DFT results

Formula; Symmetry; System; Method; Remark; Result; lab value
Ga2NAs; R3m; at 12 gigapascals; DFT-r2SCAN; -; relative volume change -9.210 %; -
CaCd2C3N6; C2/m; -; AM05; -; E_form -0.3 eV/atom; -
Sc4HfRu; P4/mmm; -; TM; -; computed band gap Eg 0.0 eV; -
In2SiS; R-3m; -; DFT-r2SCAN; -; "a-axis lattice constant 3.880 Å; c-axis length 20.07 Å; mass per unit volume 5.517 g/cm^3; mean NN distance 2.778 Å"; -
ordered In0.2Ga0.8As0.4P0.6; R3m; -; DFT-HSE06; -; average electron effective mass 0.10 m0; -
SrMg2Sn2; I4/mmm; +1.2% axial strain in the [110] direction; DFT-HSE06; -; volume 28 Å³/atom; -
MoRu; P21/m; -; DFT-PBEsol; -; volume 14 Å³/atom; -
LiK3S2; P-4m2; -; GAM; -; volume 31 Å³/atom; -
Ca4Po3Te; Pm-3m; -; DFT-PBEsol; doubtful; "ε∞ (isotropic average) 7.682; orientationally averaged refractive index in the long-wavelength limit 2.772"; -
In2TeS; Pmn21; -1.2% uniaxial strain along [001]; DFT-PBEsol; -; "lowest zone-center optical phonon frequency (negative if imaginary) 30.70 cm^-1; average lattice thermal conductivity at 300 K 2.076 W/m·K; average lattice thermal conductivity of the isotopically pure crystal at 300 K 2.086 W/m·K"; -
In4Se3S; R3m; -0.5% uniaxial strain along [11-20]; RS-DDH; -; computed minimum direct energy gap 1.337 eV; -
SrO2; Cmcm; (001) biaxial strain, ε = -1%; DFT-r2SCAN; -; volume 17 Å³/atom; unstrained SrO2 (I4/mmm): volume 13.76 Å³/atom (diffraction)